Computed values

Within DFT-r2SCAN, FeRhBaO4 in No. 59 is found to have a maximum local spin moment of 4.090 Bohr magnetons.
NaMnO2 in P-1 (at 4.5 GPa) was studied in DFT-PBEsol, where its maximum local spin moment equals 3.421 Bohr magnetons. When NaMnO2 (P-1) at ambient pressure is measured, the ordered moment is 2.92 μB (for Mn, neutron powder diffraction).
Cu2Pb3CdO6 in No. 99 was studied in DFT-r2SCAN (remark: doubtful), where its maximum local spin moment equals 0.241 Bohr magnetons.
Within PBE+U, TlCdVF7 in Cmcm is found to have a maximum local spin moment of 1.010 Bohr magnetons.
Within DFT-PBEsol, Mn2GeMoO7 in No. 8 ((001) plane strained biaxially by -1%) is found to have a maximum local spin moment of 4.297 Bohr magnetons, an E(ε) − E(0) of 1.577 meV per atom and a mean in-plane normal stress in the tension-positive convention of -1.670 GPa.
Ga4Eu in No. 139 ((001) plane strained biaxially by +3%) was studied in DFT-PBE, where its maximum local spin moment equals 6.566 Bohr magnetons, its E(ε) − E(0) equals 8.045 meV per atom and its mean in-plane normal stress in the tension-positive convention equals 2.052 GPa.
Within DFT-r2SCAN, Ta2NiCa3O9 in No. 164 is found to have a maximum local spin moment of 1.690 Bohr magnetons.
Within DFT-HSE06, a 2D slab of MnPTe3 is found to have a maximum local spin moment of 4.368 Bohr magnetons.
Within DFT (LDA), MnCl2 in No. 12 (at the lattice parameters of MnBr2) is found to have a maximum local spin moment of 4.299 Bohr magnetons.
VCoMn4O8 in No. 2 was studied in PBE+U, where its maximum local spin moment equals 4.570 Bohr magnetons.
Within PBE+U, Sn4Nb6EuGe in No. 166 is found to have a maximum local spin moment of 6.690 Bohr magnetons.
Fe2SO4 in P21/c was studied in PBE+U, where its maximum local spin moment equals 3.750 Bohr magnetons.
Within DFT-PBEsol, a 2D slab of FeCr2InO4Cl4 (remark: not the ground state) is found to have a maximum local spin moment of 3.830 Bohr magnetons.
A 2D slab of Cr2I2ClBr3 (in-plane strain: +1%, biaxial) was studied in DFT-r2SCAN, where its maximum local spin moment equals 3.101 Bohr magnetons, its E(ε) − E(0) equals 1.104 meV per atom and its average in-plane stress σ_2D (+ tensile, − compressive) equals 0.421 N/m.
Within WC, a 2D slab of NiCoBr4 is found to have a maximum local spin moment of 2.469 Bohr magnetons.
Zr2FeCuO6 in No. 146 was studied in DFT-HSE06, where its maximum local spin moment equals 4.077 Bohr magnetons.